DFT results

| Crystal | Space group | Case | Method | Atomic volume [Å³ per atom] | expt. |
|---|---|---|---|---|---|
| Ca6PtAg | Amm2 | +2.25% uniaxial strain along [010] | rev-vdW-DF2 | 32.1 | - |
| LaRhSiN | P4/nmm | - | r²SCAN | 16.4 | - |
| PtNO2F6 | Cmmm | - | r²SCAN+D3(BJ) | 12.7 | - |
| IrRhZnGa | F-43m | - | optB86b-vdW | 13.6 | - |
| HgCdSTe | R3m | - | revTPSS | 30.7 | - |
| BaSn2 | Pnma | - | r²SCAN | 37.3 | BaSn2 (P-3m1): volume = 34.65 Å³/atom (293 K, diffraction) |
| RuNi5Sn2 | I4/mmm | - | GGA-PBEsol | 13.0 | - |
| TiNb₅ | Cmmm | at 7.5 GPa | HSE | 17.0 | - |
| InGa₄AlSb₆ | P3m1 | - | vdW-DF2 | 34.0 | - |
| Sc₃ZnAl₂ | P4/mmm | (110) biaxial strain, ε = +3% | HSE | 20.0 | - |
| BaSr4Te5 | C2/m | - | PBEsol+D3 | 36.6 | - |
| MgHf₂B₆ | P6/mmm | - | HSE | 9.8 | - |
| BeZnSi₂Sb₄ | I-4 | - | GGA-PBEsol | 25.6 | - |
| Sc₂MoGa₅ | I4mm | - | GGA-PBEsol | 16.3 | - |
| γ-TiAl | P4/mmm | - | PET-MAD-S 1.6 (machine-learned potential) | 16.1 | - |
| L12 MnNi₃ | Pm-3m | - | HISS | 11.6 | volume = 11.60 Å³/atom (diffraction) |